PtNiCu6 (P4/mmm) was studied in GGA-PBEsol, where its intrinsic resistivity at 300 K equals 4 μΩ cm.

CuAuBa2P2 (#187) was studied in r²SCAN (remark: doubtful), where its intrinsic resistivity at 300 K equals 83 μΩ cm.

Within GGA-PBEsol, CuIr2W (#139) is found to have an intrinsic resistivity at 300 K of 10 μΩ cm.

BaGeAs (P-6m2) was studied in GGA-PBEsol, where its intrinsic resistivity at 300 K equals 50 μΩ cm.

Within r²SCAN, NbTa2B6 (#191) is found to have an intrinsic resistivity at 300 K of 13 μΩ cm.

Al2Zn4Cd (#12) was studied in GGA-PBEsol, where its intrinsic resistivity at 300 K equals 11 μΩ cm.

Within GGA-PBEsol, NiZnP (#139) is found to have an intrinsic resistivity at 300 K of 12 μΩ cm.

Ti2ZrN (#65) was studied in GGA-PBEsol, where its intrinsic resistivity at 300 K equals 17 μΩ cm.

Within GGA-PBEsol, PdLi2Sb (#216) is found to have an intrinsic resistivity at 300 K of 13 μΩ cm.

Ru2LaBaGe2 (#99) was studied in r²SCAN, where its intrinsic resistivity at 300 K equals 83 μΩ cm.

Within GGA-PBEsol, V2TaHfGe2 (#99) is found to have an intrinsic resistivity at 300 K of 25 μΩ cm.

Within GGA-PBEsol, W7Ge (#200) is found to have an intrinsic resistivity at 300 K of 29 μΩ cm.

Within GGA-PBEsol, CaBa (#166) is found to have an intrinsic resistivity at 300 K of 49 μΩ cm.

Rh2BaB2 (#139) was studied in r²SCAN, where its intrinsic resistivity at 300 K equals 25 μΩ cm.

Within r²SCAN, Hf2Ge (#140) is found to have an intrinsic resistivity at 300 K of 23 μΩ cm. Measurements on it find a resistivity of 40 μΩ cm (polycrystal, 293 K, four-probe).

InZnV4N2 (#187) was studied in GGA-PBEsol, where its intrinsic resistivity at 300 K equals 34 μΩ cm.

Within r²SCAN, Hf2CB (#141) (on the lattice of Hf2CN) is found to have an intrinsic resistivity at 300 K of 6 μΩ cm.

Ta4SbC2As (P-6m2) was studied in GGA-PBEsol, where its intrinsic resistivity at 300 K equals 29 μΩ cm.

Within GGA-PBEsol, W5Ta2Ti (#139) is found to have an intrinsic resistivity at 300 K of 8 μΩ cm.

Within r²SCAN, rutile-type RuO2 is found to have an intrinsic resistivity at 300 K of 32 μΩ cm. Experiment gives it a resistivity of 35 μΩ cm (rutile, single crystal, 295 K).

PtSr2Ge (#38) was studied in GGA-PBEsol, where its intrinsic resistivity at 300 K equals 56 μΩ cm.

InBa2Si3 (#8) was studied in GGA-PBEsol, where its intrinsic resistivity at 300 K equals 48 μΩ cm.

Within r²SCAN, Ti4Pt (R-3m) is found to have an intrinsic resistivity at 300 K of 59 μΩ cm.

Within GGA-PBEsol, WNb2C3 (Amm2) is found to have an intrinsic resistivity at 300 K of 44 μΩ cm.

Within GGA-PBEsol, InAg2Au (#139) is found to have an intrinsic resistivity at 300 K of 6 μΩ cm.

VSiSb (#129) was studied in GGA-PBEsol (remark: doubtful), where its intrinsic resistivity at 300 K equals 21 μΩ cm.

Within r²SCAN, Mg2ScSn (P4/mmm) is found to have an intrinsic resistivity at 300 K of 10 μΩ cm.

Within r²SCAN, TiCuAl5 (P4/mmm) is found to have an intrinsic resistivity at 300 K of 22 μΩ cm.

YCuAg (Cmcm) was studied in GGA-PBEsol, where its intrinsic resistivity at 300 K equals 20 μΩ cm.

Within r²SCAN, Ga2ZnZr (#123) is found to have an intrinsic resistivity at 300 K of 8 μΩ cm.

Sc3S2 (#166) was studied in r²SCAN, where its intrinsic resistivity at 300 K equals 89 μΩ cm.

PdRuSc2 (#123) (on the lattice of Sc2RuNi) was studied in r²SCAN, where its intrinsic resistivity at 300 K equals 5 μΩ cm.